DFT results

Calculations on monoclinic ordered BaI1.5Br0.5 in C2/m, No. 12 with r2SCAN+rVV10 yield a shortest Ba–Br bond length of 3.25 Å and a shortest Ba–I bond length of 3.44 Å.
Calculations on orthorhombic Ag3Sb in Pmm2, No. 25 with r2SCAN yield an elastic tensor component C11 of 88.1 GPa, an elastic tensor component C12 of 69.9 GPa, an elastic tensor component C13 of 76.3 GPa, an elastic tensor component C22 of 128 GPa, an elastic tensor component C23 of 67.9 GPa and an elastic tensor component C33 of 90.0 GPa.
Calculations on monoclinic caesium niobate in P21/c, No. 14 with r2SCAN yield an incompressibility of 44 GPa.
With r2SCAN, we obtain for tetragonal Fe2VGa in P4/mmm, No. 123 a largest on-site spin moment (sphere-integrated) of 2.23 Bohr magnetons and an energy of the lowest competing magnetic order relative to the lowest altermagnetic order of -90 meV per magnetic atom.
Calculations on Rb4LiAg3F12 in Im-3m with r2SCAN yield a conduction-band density-of-states effective mass of 2.3 m0, a conduction band effective density of states Nc at 300 K of 8.7e+19 cm⁻³, an energy distance to the next-lowest conduction band with the same spin orientation of 0.00 eV, a hole effective mass of 1.3 m0, a density-of-states mass md* for holes of 1.4 m0 and an effective density of states in the valence band at 300 K of 4.3e+19 cm⁻³.
Calculations on hexagonal Sc3Mn3Ge2Si in P-62m, No. 189 with r2SCAN yield an incompressibility of 95 GPa.
With HSE06, we obtain for orthorhombic FeAsSe in Pmn21, No. 31 a calculated E_gap of 0.00 eV. As measured, FeAsSe (P21/c) has a band gap of 0.6 eV (Arrhenius slope of resistivity).
With r2SCAN+rVV10, we obtain for C22H24S2 in P-1 an energy above hull (E_hull) of 94 meV/atom, an atomisation energy per atom of 4.90 eV/atom and a mass density of 1.35 g/cc.